Simulation summary

MnRh5Cu2 in I4/mmm (+1.6% biaxial strain in the (100) plane) was studied in r²SCAN, where its mean atomic volume equals 13.4 Å^3/atom.

Within MS2, SbGaO3 in R3m (remark: doubtful: it includes the strain energy of another functional's geometry) is found to have a formation energy from the elements of -1.65 eV atom⁻¹.

Within GGA-PBEsol, SrCu6F8 in R-3 (+2.25% biaxial strain in the (0001) plane, other dimensions held) (remark: doubtful: the gap is so narrow that the bands may be inverted) is found to have a directionally averaged hole effective mass (harmonic mean) of 5.124 m₀.

SrMg2Hg2 in I4/mmm, No. 139 was studied in GGA-PBEsol, where its mean atomic volume equals 25.8 Å^3/atom.

Y3Si5N9O in Pbcm, No. 57 was studied in B3PW91, where its computed bandgap energy equals 4.20 eV. When Y3Si5N9O (Pbcm) is measured, the band gap is 4.0 eV (powder).

V4Nb5 in I4/mmm was studied in r²SCAN, where its mean atomic volume equals 16.0 Å^3/atom.

Within GGA-PBEsol, LiScRhPt in F-43m, No. 216 (remark: without LO-TO splitting) is found to have a highest-frequency Γ mode without LO–TO splitting of 409 1/cm.

CsK2F3 in P-3m1, No. 164 was studied in r²SCAN, where its elastic stiffness constant C33 equals 44.69 GPa, its elastic stiffness constant C44 equals 20.97 GPa, its Voigt-Reuss-Hill Poisson ratio ν_VRH equals 0.288, its polycrystalline longitudinal elastic wave velocity vl equals 3.891 km s⁻¹, its S-wave velocity of the polycrystalline material equals 2.121 km s⁻¹ and its Debye temperature ΘD from the average sound velocity equals 253.8 K.

Zr2Ta2NbCo in C2/m, No. 12 was studied in GGA-PBEsol, where its formation energy from the elements equals -0.10 eV atom⁻¹.

Within MS-B86bl, TaPt7 in Fm-3m, No. 225 is found to have a formation energy from the elements of -0.35 eV atom⁻¹.

ZrSnPtS6 in P3m1 (+1% biaxial strain in the (0001) plane) was studied in MVS, where its directionally averaged hole effective mass (harmonic mean) equals 1.986 m₀.

Within r²SCAN, NaAgGa2S4 in I-42m, No. 121 (remark: doubtful) is found to have a directionally averaged hole effective mass (harmonic mean) of 1.085 m₀.

SrCa2In4O9 in R32, No. 155 was studied in r²SCAN, where its conduction-band effective mass equals 0.32 m₀.

Within PBEsol+SOC, Mn2FeSi in F-43m, No. 216 (remark: doubtful) is found to have a magnetic moment of 0.51 μ_B/atom.

B19 VPt in Pmma, No. 51 (+3.6% strain applied along the [100] axis) was studied in r²SCAN (remark: doubtful: the average over energy may be far from the value at the Fermi level itself, and can even change the other way), where its average DOS within approximately ±0.2 eV of the Fermi level equals 1.001 states/eV per atom.

MgZnPt6 in Fm-3m, No. 225 (-0.8% equibiaxial strain in (111)) was studied in HSE, where its mean atomic volume equals 14.7 Å^3/atom.

C20H8S2 in P21/c, No. 14 (under 6 GPa pressure) was studied in HSE06+D3, where its unit-cell parameter a equals 9.413 angstrom, its cell length b equals 3.546 angstrom, its lattice parameter c equals 17.49 angstrom, its mass density equals 2.000 g/cm³, its mean nearest-neighbour (NN) spacing equals 1.242 angstrom and its shortest S–neighbor distance in the first coordination shell equals 1.746 angstrom. Experiment gives C20H8S2 (P21/c) a = 9.659, b = 4.373 Å (single crystal, 173 K, single-crystal X-ray diffraction, on the paper's own axes).

Within r²SCAN, EuZnIn in Imm2, No. 44 (+1.6% equibiaxial strain in (001)) is found to have an average DOS within approximately ±0.2 eV of the Fermi level of 1.009 states/eV per atom, a DOS spin polarization near EF of 71.09 %, a largest atomic spin magnetic moment of 6.967 μ_B, a strain-induced change in total energy of 3.388 meV/atom and a direction-averaged in-plane stress σip (positive for tension) of 1.326 GPa.

AgCu2Sn4 in R-3m, No. 166 was studied in MS1 (remark: doubtful: it includes the strain energy of another functional's geometry), where its formation energy from the elements equals -0.05 eV atom⁻¹.

AgCo4 in I4/m (on the lattice of IrCo4) was studied in PBEsol+DMFT, where its computed bandgap energy equals 0.00 eV.

MnFeSn in Pnma, No. 62 was studied in N12 (remark: doubtful: it includes the strain energy of another functional's geometry), where its formation energy from the elements equals 0.00 eV atom⁻¹.

TaW2Ru in Fm-3m, No. 225 was studied in GGA-PBEsol, where its mean atomic volume equals 15.6 Å^3/atom.

Within M06-SX, ErCuO3 in R-3c, No. 167 (remark: not the ground state) is found to have a largest atomic spin magnetic moment of 3.036 μ_B.

Within WC, KMg4Bi3 in P4/mmm, No. 123 is found to have a directionally averaged hole effective mass (harmonic mean) of 0.080 m₀.

Ti4GaSn in P-6m2, No. 187 was studied in HSE, where its average DOS within approximately ±0.2 eV of the Fermi level equals 0.517 states/eV per atom.

Within SOGGA, Ag2GeS3 in Cc, No. 9 (remark: doubtful: the gap is so narrow that the bands may be inverted) is found to have a directionally averaged hole effective mass (harmonic mean) of 0.224 m₀.

Within DD-PBE0, chalcopyrite copper aluminum disulfide (+2% equibiaxial strain in (110)) is found to have a computed bandgap energy of 2.88 eV. Experimentally, unstrained CuAlS2 (chalcopyrite, I-42d) has a band gap of 3.49 eV (direct).

BaSrTl4S4 in P2/m, No. 10 was studied in rVV10, where its formation energy from the elements equals -1.19 eV atom⁻¹.

Cs2Li4ReO6 in P-3m1, No. 164 (fixed Cs2Li4UO6 cell) was studied in LDA+U, where its average DOS within approximately ±0.4 eV of the Fermi level equals 0.402 states/eV per atom, its DOS spin polarization near EF equals 36.23 % and its largest atomic spin magnetic moment equals 0.380 μ_B.

HfZrTa2N4 in R3m, No. 160 was studied in GGA-PBEsol, where its computed bandgap energy equals 0.00 eV.

Nb5Re2 in R-3m, No. 166 was studied in PET-OMat-S (machine-learned potential), where its mean atomic volume equals 17.2 Å^3/atom.

Zr3O in P6322, No. 182 (+1% equibiaxial strain in (0001)) was studied in TASK, where its average DOS within approximately ±0.2 eV of the Fermi level equals 0.542 states/eV per atom.